Simulation summary

Ti2PtPd intermetallic in No. 65 | HSEsol | density of states within about 0.4 eV of the Fermi level 0.802 states/eV per atom
Ni2CuAl3 in P21/m, neutral Cu vacancy, 24-atom cell | TM | density of states within about 0.4 eV of the Fermi level 0.324 states/eV per atom
ZnTe (zinc telluride) in No. 166, two-dimensional (2D) nanosheet, 2-layer stack | PBEsol+D3(BJ) | theoretical smallest direct gap 0.824 eV [measured: bulk ZnTe (F-43m): band gap 2.39 eV (2 K)]
Mg2Li4SiGe in No. 35, P_Si, 1 in every 4 substituted | r2SCAN | lattice constant a 8.994 Å | lattice constant b 8.993 Å | lattice constant c 6.362 Å | mean distance from the doped site to its 14 nearest neighbours 2.982 Å | change in volume per atom -0.375 %